Simulation summary

Q: What does r²SCAN+rVV10 give for Cu2HfGa (P6_3/mmc, no. 194)?
A: The elastic shear modulus is 71 GPa and the Young's modulus E is 185 GPa.

Task: estimate the DFT-PBEsol result for Hf4PdAg (P4/mmm, no. 123).
Answer: elastic shear modulus 54 GPa and Young's modulus E 143 GPa

Q: What does r²SCAN+rVV10 give for Sr2Mn2O5 (Pbam, no. 55)?
A: The elastic shear modulus is 88 GPa and the Young's modulus E is 214 GPa.

Task: estimate the DFT-PBEsol result for Zr2IrAl3 (P6_3/mmc, no. 194).
Answer: elastic shear modulus 90 GPa and Young's modulus E 225 GPa

Q: What does DFT-PBEsol give for La2Ag3Ga5 (P-4m2, no. 115)?
A: The elastic shear modulus is 41 GPa and the Young's modulus E is 105 GPa.

Q: What does DFT (r2SCAN) give for Hf6Pd7Al16 (Fm-3m)?
A: The elastic shear modulus is 89 GPa and the Young's modulus E is 222 GPa.

Task: estimate the DFT (r2SCAN) result for CaFe2I8 (C2/m, no. 12).
Answer: elastic shear modulus 3 GPa and Young's modulus E 7 GPa

Q: What does DFT (r2SCAN) give for TiIrO4 (Cmmm, no. 65)?
A: The elastic shear modulus is 105 GPa and the Young's modulus E is 279 GPa.

Task: estimate the DFT (r2SCAN) result for Er2Ni2In (P4/mbm, no. 127).
Answer: elastic shear modulus 42 GPa and Young's modulus E 109 GPa

Task: estimate the DFT (r2SCAN) result for Cu2Si (P-62m, no. 189).
Answer: elastic shear modulus 41 GPa and Young's modulus E 113 GPa

Q: What does DFT (r2SCAN) give for Sc4SiS2 (Cmcm, no. 63)?
A: The elastic shear modulus is 52 GPa and the Young's modulus E is 132 GPa.

Q: What does r²SCAN+rVV10 give for Mn2CoB2 (P4/mbm)?
A: The elastic shear modulus is 164 GPa and the Young's modulus E is 397 GPa.

Q: What does DFT (r2SCAN) give for Y3MoO6 (R-3, no. 148)?
A: The elastic shear modulus is 57 GPa and the Young's modulus E is 154 GPa.

Q: What does r²SCAN+rVV10 give for La2Sn2O7 (P2_1/c, no. 14)?
A: The elastic shear modulus is 40 GPa and the Young's modulus E is 94 GPa.

Q: What does r²SCAN+rVV10 give for InTe (P6_3/mmc, no. 194)?
A: The elastic shear modulus is 13 GPa and the Young's modulus E is 33 GPa.

Q: What does DFT (r2SCAN) give for PrMnSi2 (Cmcm, no. 63)?
A: The elastic shear modulus is 67 GPa and the Young's modulus E is 158 GPa.

Task: estimate the DFT (r2SCAN) result for LaPdCuSi2 (I-4m2).
Answer: elastic shear modulus 65 GPa and Young's modulus E 166 GPa

Q: What does r²SCAN+rVV10 give for SnB2O3F2 (P31m, no. 157)?
A: The elastic shear modulus is 58 GPa and the Young's modulus E is 139 GPa.

Q: What does DFT (r2SCAN) give for fcc Zr?
A: The elastic shear modulus is 33 GPa and the Young's modulus E is 89 GPa.
Experiment gives Zr (P63/mmc) a shear modulus of 37.5 GPa (298 K, ultrasonic sound velocities). Experiment gives Zr (hcp, P63/mmc) a Young's modulus of 94.5 GPa (average).

Q: What does r²SCAN+rVV10 give for Mg4TiN4 (Cmcm, no. 63)?
A: The elastic shear modulus is 60 GPa and the Young's modulus E is 158 GPa.

Task: estimate the r²SCAN+U result for Ca2CrMoO6 (C2/m, no. 12).
Answer: elastic shear modulus 80 GPa and Young's modulus E 210 GPa

Task: estimate the r²SCAN+rVV10 result for SrMgAg2 (Pnma).
Answer: elastic shear modulus 15 GPa and Young's modulus E 40 GPa

Q: What does DFT (r2SCAN) give for TaNiSi (Pnma, no. 62)?
A: The elastic shear modulus is 108 GPa and the Young's modulus E is 282 GPa.

Q: What does DFT (r2SCAN) give for Y2Ni5Cu5 (Pmmm, no. 47)?
A: The elastic shear modulus is 65 GPa and the Young's modulus E is 170 GPa.

Q: What does DFT (r2SCAN) give for Pr2Co2I (P6_3/mmc, no. 194)?
A: The elastic shear modulus is 27 GPa and the Young's modulus E is 69 GPa.

Task: estimate the DFT (r2SCAN) result for Ti3Al7 (C2/m, no. 12).
Answer: elastic shear modulus 87 GPa and Young's modulus E 210 GPa

Task: estimate the r²SCAN+rVV10 result for Ga3Rh(NO2)4(NO3)16 (P1, no. 1).
Answer: elastic shear modulus 8 GPa and Young's modulus E 21 GPa

Q: What does DFT (r2SCAN) give for CaIr2GaGe (I4mm)?
A: The elastic shear modulus is 62 GPa and the Young's modulus E is 160 GPa.

Task: estimate the r²SCAN+rVV10 result for LaTiSb3 (Pbcm, no. 57).
Answer: elastic shear modulus 41 GPa and Young's modulus E 104 GPa

Q: What does r²SCAN+rVV10 give for V3SiC (Cmcm, no. 63)?
A: The elastic shear modulus is 128 GPa and the Young's modulus E is 324 GPa.

Task: estimate the DFT (r2SCAN) result for CaVF5 (C2/c).
Answer: elastic shear modulus 33 GPa and Young's modulus E 87 GPa

Q: What does r²SCAN+rVV10 give for NaSc3Se4 (P6_3/mmc, no. 194)?
A: The elastic shear modulus is 32 GPa and the Young's modulus E is 81 GPa.